Simulation summary

optB86b-vdW gives monoclinic tungsten platinum sulfide WPtS$_4$ [P2/m] a computed band gap of 0.00 eV.
PBE0@PBE gives BaSrZrPbO6 [F-43m] a computed band gap of 4.86 eV.
HSE06@PBE predicts that HfSnSi2O8 [I-4m2] (+4.5% shear strain between [100] and [001]) has a computed band gap of 4.40 eV.
GW (G₀W₀@LDA) predicts that CsKMgTe2 [P-4m2] has a computed band gap of 2.36 eV.
hybrid DFT (HSE06) predicts that SnGeSi6 [Pm] (-0.75% uniaxial strain along [010]) (remark: doubtful: the step to a band edge, which was taken from another method's bands, may not hold here) has a computed band gap of 0.74 eV.
HSE03 gives tetragonal Cs$_2$AgBiBr$_6$ (CABB) [P4/mmm] a computed band gap of 0.00 eV. In experiments on Cs2AgBiBr6 (Fm-3m), the band gap is 1.96 eV (indirect).
WC predicts that zincblende zinc telluride has a computed band gap of 0.97 eV. In the lab, it shows a band gap of 2.26 eV.
HSE06@PBE gives wurtzite CdS [P63mc] a computed band gap of 2.12 eV. In the lab, CdS (P63mc) shows a band gap of 2.58 eV (at 1.3 K).
DFT-PBE gives orthorhombic cadmium zinc selenide Cd$_2$ZnSe$_3$ [Imm2] (on the lattice of Cd2ZnS3) a computed band gap of 0.97 eV. Experimentally, unstrained Cd2ZnSe3 (alloy, P63mc) has a band gap of 1.99 eV (295 K, photoluminescence).
PBE+D3(BJ) predicts that monoclinic CrI$_2$ (chromium diiodide) [P2$_1$] (-3% uniaxial strain along [100]) has a computed band gap of 0.28 eV.
HSEsol predicts that monoclinic sodium lithium manganese oxide NaLiMn$_3$O$_6$ [C2] has a computed band gap of 2.12 eV.
GW (G₀W₀@PBEsol) gives cubic HgSO$_4$ (mercuric sulfate) [F$\bar{4}$3m] a computed band gap of 4.59 eV. As measured, HgSO4 (Pmn21) has a band gap of 4.13 eV (298 K, UV-Vis-NIR transmittance).